Task: estimate the PBE result for HgBi2 (P6/mmm).
Answer: cell volume per atom 30.9 Å³/atom

Task: estimate the PBE result for Ba2BiTaO6 (R-3) (-2% uniaxial strain along [1-100]) (remark: doubtful: the cells may differ in a second way, such as a distortion that only some of them made, so their differences needn't come from the stated change).
Answer: cell volume per atom 16.1 Å³/atom

Task: estimate the PET-OMat-S (machine-learned potential) result for MgGeP2 (Pna2_1).
Answer: cell volume per atom 22.6 Å³/atom

Task: estimate the MACE-MPA-0 (machine-learned potential) result for Ga3AlO6 (Cm).
Answer: cell volume per atom 10.7 Å³/atom

Q: What does Stillinger-Weber (force field) give for Zn5SSe3Te (Imm2)?
A: The cell volume per atom is 23.4 Å³/atom.

Task: estimate the r²SCAN+D3(BJ) result for Mg4SiGe (P4/mmm).
Answer: cell volume per atom 20.9 Å³/atom

Q: What does LDA give for Al4P3As (I-42m)?
A: The cell volume per atom is 20.6 Å³/atom.

Q: What does PBEsol give for Ga3PAsSb (Cm)?
A: The cell volume per atom is 23.6 Å³/atom.

Q: What does r2SCAN give for Co2PtGe (Fm-3m) (remark: doubtful)?
A: The cell volume per atom is 12.9 Å³/atom.

Q: What does r2SCAN give for SiGe7 (Cm) (at 1 GPa)?
A: The cell volume per atom is 22.1 Å³/atom.

Q: What does PBEsol give for Pt4GeSi3 (Cmc2_1) (-1% biaxial strain in the (001) plane)?
A: The cell volume per atom is 15.1 Å³/atom.

Q: What does PBE give for PbSiC2 (P3m1)?
A: The cell volume per atom is 14.4 Å³/atom.

Task: estimate the r2SCAN result for Y4AgHg2In (R-3m).
Answer: cell volume per atom 25.4 Å³/atom

Q: What does MACE-MPA-0 (machine-learned potential) give for cubic perovskite BiFeO3?
A: The cell volume per atom is 12.3 Å³/atom.
When BiFeO3 (R3c) is measured, the volume is 12.47 Å³/atom (295 K, diffraction).

Task: estimate the MACE-MPA-0 (machine-learned potential) result for Zn3SSe2 (Cmc21) (-3% biaxial strain in the (100) plane).
Answer: cell volume per atom 21.9 Å³/atom

Q: What does PBEsol give for θ-TaN (at 12 GPa)?
A: The cell volume per atom is 10.3 Å³/atom.
As measured, TaN (P-6m2) at ambient pressure has a volume of 10.78 Å³/atom (diffraction).